Computed values

DFT-r2SCAN predicts that a thin (101)-oriented layer of CaCu₄Zn₂ (≈8-Å-thick layer, indices in the ordered crystal's lattice basis) has a calculated bandgap of 0.00 eV.
DFT-r2SCAN gives Ta₈PdPt (space group P-1) a calculated bandgap of 0.00 eV.
DFT-r2SCAN gives a (001)-oriented surface of TaNi₄P₂ (space group P4₂/mnm) (3.5 Å slab) a calculated bandgap of 0.00 eV.
HSE12 predicts that a (11-20)-oriented surface of TiTa₂NbMo₄ (space group R-3m) (11.3 Å slab) has a calculated bandgap of 0.00 eV.
HSE06+D3 gives a 2D sheet of Sn₃S₅Se (space group P31m) (1-layer slab) a calculated bandgap of 2.32 eV.
DFT-HSE06 gives Co₄Pd₃Pt₃Ni₂ (space group P1) a calculated bandgap of 0.00 eV.
DFT-HSE06 predicts that the (11-20) surface of Co5Cu (space group P-6m2) (3.7 Å film) has a calculated bandgap of 0.00 eV.
DFT-r2SCAN predicts that the (11-20) surface of HfWN (space group P3m1) (7.8 Å film) has a calculated bandgap of 0.00 eV.
DFT-r2SCAN predicts that a (11-20)-oriented surface of Ba₂PtSi (space group R3m) (4.3 Å slab) has a calculated bandgap of 0.00 eV.
DFT-HSE06 gives YScPd₄Sn₂ (space group R-3m) a calculated bandgap of 0.00 eV.
HLE16 predicts that Pb₄SnS₅ (space group I4/m) has a calculated bandgap of 1.29 eV. When Pb0.8Sn0.2S (alloy, Pnma) is measured, the band gap is 1.22 eV (295 K, diffuse reflectance).
DFT-r2SCAN predicts that a (110)-oriented surface of MnCu₂Ga (space group Fm-3m) (6.2 Å slab) has a calculated bandgap of 0.00 eV.